{"formula": "AsO4Ta", "sg": "Cmmm", "case": "at 3 GPa", "xc": "DFT (PBEsol)", "distance from Ta to its farthest first-shell neighbor [Å]": 2.015, "dilatation ΔV/V [%]": -1.721}
{"formula": "O6Sr2TiZr", "sg": "Pmm2", "xc": "r2SCAN meta-GGA", "remark": "doubtful: it includes the strain energy of another functional's geometry", "formation enthalpy [eV/atom]": -3.52}
{"formula": "AlSbV6", "sg": "Pm-3", "xc": "WC", "D(E) averaged from about 0.2 eV below to about 0.2 eV above E_F [states/eV per atom]": 1.507}
{"formula": "Ba3O9TaTi2", "sg": "P4/mmm", "case": "-1.5% uniaxial strain along [100]", "xc": "DFT (PBE)", "D(E) averaged from about 0.4 eV below to about 0.4 eV above E_F [states/eV per atom]": 0.188, "largest on-site spin moment [μB]": 0.216, "energy relative to the unstrained structure [meV/atom]": 2.600, "σ (uniaxial, tension positive) [GPa]": -4.015}
{"formula": "Mo2S2SeTe", "sg": "P3m1", "case": "-2% biaxial strain in the (0001) plane", "xc": "rev-vdW-DF2", "mean atomic volume [Å³ per atom]": 19.7}
{"formula": "N6Nb3Ta2Ti", "sg": "P3m1", "case": "+1.6% biaxial strain in the (0001) plane", "xc": "DFT (PBEsol)", "mean atomic volume [Å³ per atom]": 10.8}
{"formula": "Pb7S4Se3", "sg": "R3m", "xc": "PET-OMat-S (machine-learned potential)", "mean atomic volume [Å³ per atom]": 28.3}
{"formula": "rock-salt BaTe", "sg": "Fm-3m", "case": "-1.5% uniaxial strain along [111]", "xc": "DFT (PBEsol)", "mean atomic volume [Å³ per atom]": 42.1, "measured": "unstrained BaTe (Fm-3m): volume = 42.62 Å³/atom (diffraction)"}
{"formula": "Hf4S7Se", "sg": "P3m1", "case": "-1.5% biaxial strain in the (0001) plane", "xc": "PBE+D3(BJ)", "strain perpendicular to the (0001) plane [%]": 0.535}
{"formula": "Ca4Bi2O", "sg": "I4/mmm", "case": "-3% uniaxial strain along [001]", "xc": "DFT (PBEsol)", "a [Å]": 4.730, "unit-cell parameter c [Å]": 15.87, "calculated density [g cm⁻³]": 5.557, "average nearest-neighbour interatomic distance [Å]": 2.640, "shortest Bi–X distance (X in the first shell) [Å]": 3.132, "distance from Bi to its farthest first-shell neighbor [Å]": 3.360, "measured": "unstrained Ca4Bi2O (I4/mmm): a = 4.719 Å"}
{"formula": "CrN6Nb4Ta", "sg": "P3m1", "case": "+1.6% uniaxial strain along [11-20], other dimensions held", "xc": "r2SCAN meta-GGA", "D(E) averaged from about 0.4 eV below to about 0.4 eV above E_F [states/eV per atom]": 0.294, "energy relative to the unstrained structure [meV/atom]": 4.777, "σ (uniaxial, tension positive) [GPa]": 9.322}
{"formula": "CN2Nb2Ta", "sg": "Immm", "xc": "DFT (PBEsol)", "distance from C to its farthest first-shell neighbor [Å]": 2.199}